{"compound": "Mn5Os3", "space_group": "Cmmm", "method": "r2SCAN meta-GGA", "total magnetic moment per atom [μ_B/atom]": 0.41}
{"compound": "cubic La2O3", "space_group": "Ia-3, no. 206", "method": "r2SCAN meta-GGA", "volume [Å³/atom]": 18.4, "expt.": "volume = 18.62 Å³/atom (diffraction)"}
{"compound": "monoclinic Gd2 O7 Si2", "space_group": "P21/c, no. 14", "system": "interstitial Ne", "method": "r2SCAN meta-GGA", "E_bind (single Ne interstitial) [eV]": -2.15, "change in cell volume induced by one extra neon atom [Å3]": 13.3, "Ne-induced change in net cell magnetic moment (one atom added) [μB]": 0.00}
{"compound": "trigonal Ni1 Te2 V1", "space_group": "P-3m1, no. 164", "method": "r2SCAN meta-GGA", "volume [Å³/atom]": 21.2}
{"compound": "triclinic Ag16 Ge8 Hg7 Nb1 S32", "space_group": "P1, no. 1", "method": "r2SCAN meta-GGA", "remark": "the magnetic order is undecided", "total magnetic moment per atom [μ_B/atom]": 0.02}
{"compound": "tetragonal C8 Dy1 La3", "space_group": "P4/mmm, no. 123", "method": "r2SCAN meta-GGA", "volume [Å³/atom]": 16.4}
{"compound": "triclinic Ag16 S1 Se31 Si8 Zn8", "space_group": "P1, no. 1", "method": "r2SCANh", "total magnetic moment per atom [μ_B/atom]": 0.00}
{"compound": "delafossite CuAlO2", "space_group": "R-3m", "method": "r2SCAN+rVV10", "ΔHf [eV per atom]": -2.33}